Calculations on hexagonal lithium antimonide with MS2 yield a theoretical band-gap energy of 0.66 eV. When it is measured, the band gap is 1.0 eV (hexagonal, n-type photocathode). With PET-MAD-S 1.6 (machine-learned potential), we obtain for SnGe2Si3N8 (Pm) (-2.4% biaxial strain in the (010) plane) an energy relative to the unstrained structure of 16.87 meV atom⁻¹ and a mean in-plane stress (negative in compression) of -9.603 GPa. With PBE+D3(BJ), we obtain for NiPS3 (C2/m) (-1% uniaxial strain along [100]) a theoretical band-gap energy of 0.45 eV. As measured, unstrained NiPS3 (C2/m) has a band gap of 1.6 eV. Calculations on monoclinic Sc$_2$GaAl$_2$Sb$_5$ (Cm, #8) (Cm ordering, 50% unlike pairs) with DFT (PBE) yield a theoretical band-gap energy of 0.75 eV.